Calculated properties

We ran HSE06+D3 on K4Os2TaNbO12 in I41/amd and found that its calculated band-gap energy is 1.63 eV.

We ran DFT (r2SCAN) on tetragonal Cu4 K1 Se3 in P4/mmm, tetragonal and found that its calculated band-gap energy is 0.00 eV. Measurements on it find a band gap of 0 eV (metallic, no gap).

When hexagonal Mo1 P4 Si2 in P63/mmc, hexagonal is calculated with DD-r²SCANH with spin-orbit coupling, the calculated band-gap energy is 1.12 eV.

When hexagonal Mn1 N3 Sr3 in P63/m, hexagonal is calculated with DFT (r2SCAN), the calculated band-gap energy is 0.00 eV.

We ran DFT (PBE) on hexagonal chromium monohydride in P63/mmc, hexagonal and found that its calculated band-gap energy is 0.00 eV.

When LiMg4GaO6 in P3112 is calculated with DD-r²SCANH with spin-orbit coupling, the calculated band-gap energy is 7.97 eV.

When tetragonal Cd1 La1 Sr1 in P4/mbm, tetragonal is calculated with DFT (r2SCAN), the calculated band-gap energy is 0.00 eV.

We ran hybrid DFT (HSE06) on RbGa3S5 in P21 and found that its calculated band-gap energy is 2.84 eV.

We ran hybrid DFT (HSE06) on trigonal Ca2 La1 P1 Te2 in P-3m1, trigonal and found that its calculated band-gap energy is 1.43 eV.

When trigonal Mo2 O8 Rb1 Ti1 in P-3m1, trigonal is calculated with DFT (r2SCAN), the calculated band-gap energy is 0.00 eV.

We ran DFT (r2SCAN) on cubic C3 Sc4 in I-43d, cubic and found that its calculated band-gap energy is 0.58 eV.

We ran hybrid DFT (HSE06) on monoclinic In1 Lu2 O6 Rb3 in Cm, monoclinic and found that its calculated band-gap energy is 4.57 eV.

We ran DFT (r2SCAN) on orthorhombic Cr1 Rb3 S4 in Fmm2, orthorhombic and found that its calculated band-gap energy is 0.00 eV.

When hexagonal lithium potassium sulphate in P63, hexagonal is calculated with DFT (PBE), the calculated band-gap energy is 5.34 eV.

When monoclinic Br1 H1 Pb1 S1 in C2/m, monoclinic is calculated with r²SCAN+rVV10, the calculated band-gap energy is 2.43 eV.

When hexagonal Ca1 Li1 Sn1 in P-6m2, hexagonal is calculated with DFT (PBE), the calculated band-gap energy is 0.00 eV.

We ran r²SCAN+rVV10 on hexagonal B1 Hf3 Sb3 Zr2 in P63/mcm, hexagonal and found that its calculated band-gap energy is 0.00 eV.

When orthorhombic Ge1 Ir1 Li1 in Pnma, orthorhombic (ISPIN = 1) is calculated with DFT (r2SCAN), the calculated band-gap energy is 0.00 eV.

We ran hybrid DFT (HSE06) on rhombohedral Cs2 F6 In1 Li1 in R-3m, rhombohedral and found that its calculated band-gap energy is 7.75 eV.

When KLiTe in P4/nmm is calculated with DD-r²SCANH with spin-orbit coupling, the calculated band-gap energy is 3.97 eV.

We ran r²SCAN+rVV10 on monoclinic Cs4 Fe1 I2 S2 in C2/m, monoclinic and found that its calculated band-gap energy is 1.96 eV.

We ran r²SCANh on FeF4 in P21/c and found that its calculated band-gap energy is 2.75 eV.

When orthorhombic B5 H4 K1 O10 in Aea2, orthorhombic is calculated with hybrid DFT (HSE06), the calculated band-gap energy is 6.80 eV.

When orthorhombic B5 Lu1 Ta4 in Imma, orthorhombic is calculated with DFT (PBE), the calculated band-gap energy is 0.00 eV.